Calculated properties

Crystal & Space group & Case & Method & Result & expt. \\
\hline
In2AlGa5P6Sb2 & No. 6 & - & r²SCAN & average volume per atom 24 A^3/atom & - \\
MnAu5Al & P4/mmm & - & SevenNet-l3i5 (machine-learned potential) & G_H 14.85 GPa; Young's modulus E in the Hill approximation 42.91 GPa; polycrystalline Poisson's ratio ν (Hill average) 0.445; polycrystalline longitudinal sound velocity 3.271 km s⁻¹; transverse sound velocity v_t of the polycrystalline aggregate 1.034 km s⁻¹; Debye temperature from elastic constants 133.2 K & - \\
PtRh3Al4 & Im-3m & on the lattice of PtNi3Al4 & GGA-PBEsol & mean density of states in a window of roughly ±0.2 eV centred on E_F 0.493 states/eV per atom; elastic constant C11 248.4 GPa; elastic constant C12 309.2 GPa; elastic constant C44 148.4 GPa & - \\
Fe2Ni9As & No. 123 & at p = 7.5 GPa & MACE-MPA-0 (machine-learned potential) & average volume per atom 11 A^3/atom & - \\
Cr4N & No. 221 & - & GGA-PBEsol & lowest optical phonon frequency at Γ (imaginary shown as negative) 39.82 cm^-1 & - \\
Fe8Hg & No. 139 & - & PET-OMat-S (machine-learned potential) & incompressibility 133 GPa & - \\
HfSeS4 & No. 10 & - & PET-OMAD-S+D3(BJ) (machine-learned potential) & lowest optical phonon frequency at Γ (imaginary shown as negative) 44.72 cm^-1 & - \\
Ta2Co & No. 140 & (110) in-plane biaxial strain of -2% & GGA-PBEsol & average volume per atom 15 A^3/atom & unstrained Ta2Co (I4/mcm): volume = 15.49 Å³/atom (diffraction) \\